First-principles data

crystal  space group  case  lab value  theory  remark  result
TaScCa2O6  I4/m, #87  -  -  DFT-PBE  -  formation energy per atom -3.16 eV atom⁻¹
ordered Si0.5Ge0.5  Pmm2, #25  +3% biaxial strain in the (001) plane  -  DFT (r2SCAN)  -  volume per atom 22.3 Å^3/atom
NbP  I4_1md, #109  -3% biaxial strain in the (110) plane  -  DFT (r2SCAN)  -  volume per atom 15.2 Å^3/atom
Mn2IrCo  C2/m  -  -  DFT-PBEsol  not the ground state  shortest Ir–neighbor distance in the first coordination shell 2.513 Å; distance from Ir to its farthest first-shell neighbor 2.560 Å
Hg2P3Cl  C2/c, #15  -0.8% uniaxial strain along [100]  -  PET-OMAD-S (machine-learned potential)  -  volume per atom 21.5 Å^3/atom
Pt2SSe3  P2/m  -  -  DFT (LDA)  -  electronic density of states near the Fermi level (within about 0.4 eV) 0.285 states/eV per atom
WHfLi2S6  R3, #146  -  -  optB86b-vdW  doubtful  CBM effective mass 1.21 m_e
YScGaN3  Imm2  -  -  DFT-PBEsol  -  volume per atom 11.8 Å^3/atom
ordered InP0.5As0.5  P-4m2, #115  +2.25% uniaxial strain along [001]  -  revPBE+D3(BJ)  -  calculated minimum direct band gap 0.200 eV
pyrochlore Cd2Sb2O7  -  -  -  HSE06@PBE  -  calculated minimum direct band gap 2.245 eV
wurtzite GaP  -  -  GaP (F-43m): volume 20.24 Å³/atom (diffraction)  DFT (LDA)  -  volume per atom 19.9 Å^3/atom
ordered NaTa0.5Nb0.5O3  P4/m, #83  -  -  MACE-MPA-0 (machine-learned potential)  -  Hill-averaged shear modulus GH 100.6 GPa; E_VRH 240.6 GPa; c11 213.2 GPa; c12 68.98 GPa; c13 64.78 GPa; c33 405.5 GPa
MnBaKO3  Cmce, #64  -  -  PBE+U  -  formation energy per atom -2.22 eV atom⁻¹
MoNb7N8  Pmm2, #25  +1.6% biaxial strain in the (010) plane, other dimensions held  -  DFT-PBE  -  mean nearest-neighbor separation 2.222 Å; shortest N–neighbor distance in the first coordination shell 2.205 Å; distance from N to its farthest first-shell neighbor 2.252 Å
NbCuKN2  P-4m2, #115  +0.8% biaxial strain in the (100) plane  -  DFT-PBEsol  -  electronic density of states near the Fermi level (within about 0.2 eV) 0.528 states/eV per atom; strain energy 0.620 meV per atom; direction-averaged in-plane stress σip (positive for tension) 0.803 GPa
B1 NbC  -  -  C44 150 GPa (rock salt, single crystal), Poisson's ratio 0.22 (experiment of Brown et al. 1966), Debye temperature 740 K (NaCl type, from elastic constants)  DFT-PBEsol  -  c44 174.9 GPa; Hill-averaged Poisson ratio 0.225; polycrystalline longitudinal elastic wave velocity vl 8.778 km s⁻¹; vt (polycrystal) 5.229 km s⁻¹; θD from the mean sound velocity 775.5 K
WTiO5  I4mm, #107  -  -  rSCAN  doubtful: it includes the strain energy of another functional's geometry  formation energy per atom -2.59 eV atom⁻¹
CoCr2O4  F-43m  -2.25% biaxial strain in the (111) plane  unstrained CoCr2O4 (Fd-3m): volume 10.34 Å³/atom (diffraction)  PET-OMat-S (machine-learned potential)  -  volume per atom 10.6 Å^3/atom
ordered Li0.5Na0.5Cl0.5Br0.5  R3m, #160  +1.5% biaxial strain in the (0001) plane  -  DFT-PBE  without LO-TO splitting  maximum zone-center phonon frequency (no LO-TO splitting) 279 cm⁻¹
MoTiS4  -  freestanding sheet  -  DFT (r2SCAN)  -  electronic density of states near the Fermi level (within about 0.2 eV) 0.486 states/eV per atom
InBN2  P3m1  -  -  DFT-PBEsol  -  formation energy per atom 0.05 eV atom⁻¹
stannite ZnCu2SiTe4  -  -  -  DFT (r2SCAN)  -  formation energy per atom -0.23 eV atom⁻¹
Ag2Ni  I4/mmm, #139  -  -  LAK  doubtful  electronic density of states near the Fermi level (within about 0.2 eV) 0.577 states/eV per atom
VNiLiO4  Cmcm, #63  +3.6% shear strain between [010] and [100]  -  DFT-PBE  -  net magnetic moment μ 0.29 μ_B/atom